HSE gives phosphorus replacing nitrogen (P_N) in Hf6 In1 N1 (No. 148) (substituted fraction x = 1/4) a substitutional energy of 2.11 eV.

HSE gives La4 Ni1 Pd1 (No. 124) a calculated energy gap of 0.00 eV.

HISS+SOC predicts that As1 Ir1 Te1(010) (No. 29) (slab thickness = 6.2 Å) (remark: doubtful: the step to a band edge, which was taken from another method's bands, may not hold here) has an ionization potential of 5.62 eV.

GGA-PBEsol predicts that Co3 Ti1 (No. 166) has a mean atomic volume of 11.2 Å³ per atom. When Co3 Ti1 (Pm-3m) is measured, the volume is 11.80 Å³/atom (diffraction).

GGA-PBEsol gives tin replacing aluminum (Sn_Al) in Al1 Bi1 O6 Sr2 (No. 14) (substituted fraction x = 1/4) a calculated largest spacing between adjacent energy levels near the Fermi level of 2.082 eV and a calculated highest occupied to lowest unoccupied eigenvalue gap of 0.000 eV.

DD-RSH-CAM gives germanium replacing tellurium (Ge_Te) in Te1 Zn1 (substituted fraction x = 1/16) a calculated largest spacing between adjacent energy levels near the Fermi level of 1.847 eV and a calculated highest occupied to lowest unoccupied eigenvalue gap of 0.000 eV. Experiment gives undoped Te1 Zn1 (F-43m) a band gap of 2.39 eV (2 K).

r²SCAN predicts that germanium replacing indium (Ge_In) (site 2 of 2) in Al3 Ga1 In2 P6 (No. 6) (substituted fraction x = 1/4) has a calculated largest spacing between adjacent energy levels near the Fermi level of 0.906 eV and a calculated highest occupied to lowest unoccupied eigenvalue gap of 0.000 eV.

r²SCAN predicts that a neutral aluminum vacancy (V_Al) (next to 4 Sb) in Al3 As2 Ga5 Sb6 (No. 6) (32-atom supercell) (remark: doubtful: the k-mesh, or the interpolation on it, may be too coarse) has a mean radial shift ⟨Δr⟩ of the defect's first neighbours (negative if inward) of -0.246 Å and a greatest distance moved by any host atom of 0.274 Å.

r²SCAN predicts that Ca1 Eu1 Fe4 Si4 (No. 65) (remark: doubtful: it relaxed to a cell whose proportions differ from the given one's by over 8%) has a bulk modulus K of 100 GPa.

r²SCAN gives aluminum replacing boron (Al_B) in B2 Ga1 Mg2 Rh5 (No. 127) (substituted fraction x = 1/8) a substitutional energy of 0.84 eV.

HSE predicts that orthorhombic ZnGeN2(010) (slab thickness = 16.0 Å) has a calculated energy gap of 2.95 eV. In experiments on bulk ZnGeN2 (orthorhombic, Pna21), the band gap is 3.3 eV.

r²SCAN gives a neutral S-on-Se antisite in In2Ga2S3Se3 (R3) (40-atom cell, from the pure elements) an E_f of -0.27 eV.